Calculated properties

At the r2SCAN meta-GGA level, TaTiNb$_{16}$ (#12) shows a cell volume per atom of 17.9 Å^3/atom.
According to MACE-MPA-0 (machine-learned potential), RuPt4Ni3 (I4/mmm) has a cell volume per atom of 13.8 Å^3/atom.
At the r²SCAN+D3(BJ) level, germanium selenide (#51) shows a cell volume per atom of 28.8 Å^3/atom. As measured, GeSe (Pnma) has a volume of 22.57 Å³/atom (diffraction).
At the HSE06 hybrid DFT level, La3TiO4Cl5 (Pnma) (-2% biaxial strain in the (100) plane) shows a cell volume per atom of 19.0 Å^3/atom.
At the PET-OMat-S (machine-learned potential) level, Sc$_{2}$Zr$_{3}$Co$_{2}$ (#12) (at 6 GPa) shows a cell volume per atom of 18.5 Å^3/atom.
At the DFT (PBEsol) level, Ga$_{5}$NPAs$_{3}$ (#8) (at 8 GPa) shows a cell volume per atom of 17.9 Å^3/atom.
According to HSE06+D3, C10H10Cl2CdN6O2 (P-1) (+2.4% biaxial strain in the (001) plane) has a cell volume per atom of 11.3 Å^3/atom.
At the PET-OMAD-S (machine-learned potential) level, In$_{2}$GaAlP$_{4}$ (#156) shows a cell volume per atom of 22.8 Å^3/atom.
At the DFT (PBEsol) level, rock-salt neptunium monophosphide shows a cell volume per atom of 20.8 Å^3/atom.
According to r2SCAN meta-GGA, ScIrRu2 (P4/mmm) has a cell volume per atom of 14.9 Å^3/atom.
According to DFT (PBEsol), BaLaZnNbO$_{6}$ (#1) has a cell volume per atom of 13.0 Å^3/atom.
According to r2SCAN meta-GGA, Mg$_{2}$Zn$_{5}$Se$_{2}$Te$_{5}$ (#160) has a cell volume per atom of 28.1 Å^3/atom.
According to DFT (PBEsol), ZnS (P3m1) has a cell volume per atom of 19.2 Å^3/atom. Experimentally, ZnS (4-layer polytype, P63mc) has a volume of 19.81 Å³/atom (diffraction).
According to r2SCAN meta-GGA, Sr$_{5}$N$_{2}$Se$_{2}$ (#12) (at 2 GPa) has a cell volume per atom of 25.5 Å^3/atom.
According to MS-B86bl, C40 VSi2 (P6222) (+1% biaxial strain in the (11-20) plane) has a cell volume per atom of 12.8 Å^3/atom. Measurements on unstrained VSi2 (P6422) find a volume of 12.82 Å³/atom (diffraction).
According to HSE03, Y$_{5}$AsSe$_{4}$ (#71) has a cell volume per atom of 23.8 Å^3/atom.